First-principles data

Cs2Li2RhO4 (Immm, no. 71), (001) in-plane biaxial strain of +2% / r²SCAN / average volume per atom 17 Å³/atom
ZrMoSi (Pnma, no. 62), (100) in-plane biaxial strain of +2% / r²SCAN / average volume per atom 17 Å³/atom
CuNbO3 (P21/c, no. 14), (001) in-plane biaxial strain of +2% / LDA / average volume per atom 11 Å³/atom; vs experimental value: unstrained CuNbO3 (C2/m): volume 13.54 Å³/atom (diffraction)
Ti4ZnRh (P4/nmm, no. 129), under 8 GPa pressure / r²SCAN / average volume per atom 15 Å³/atom
TiAlCu3 (R3m, no. 160), R3m configuration, 57% heteroatomic pairs / PBEsol / average volume per atom 13 Å³/atom
C5H5NO (P41212, no. 92), under 2 GPa pressure / rVV10 / average volume per atom 8 Å³/atom; vs experimental value: C5H5NO (P41212) at ambient pressure: volume 9.10 Å³/atom (295 K, diffraction)
GaB5N3P3 (Cm) / r²SCAN / average volume per atom 10 Å³/atom
Si2H6Zn (P21/c, no. 14) / PET-OMAD-S+D3(BJ) (machine-learned potential) (remark: doubtful: it relaxed to a cell whose proportions differ from the given one's by over 8%) / average volume per atom 11 Å³/atom
Cs4AuH3 (Fmmm, no. 69), Fmmm ordering / r²SCAN / average volume per atom 37 Å³/atom
La3Cu (Pnma), +0.75% biaxial strain in the (001) plane / r²SCAN / average volume per atom 32 Å³/atom
La2AsTe (P63/mmc) / HSE12 / average volume per atom 32 Å³/atom
Al4PAsSb2 (Cm), -3% uniaxial strain along [001] / MACE-MPA-0 (machine-learned potential) / average volume per atom 25 Å³/atom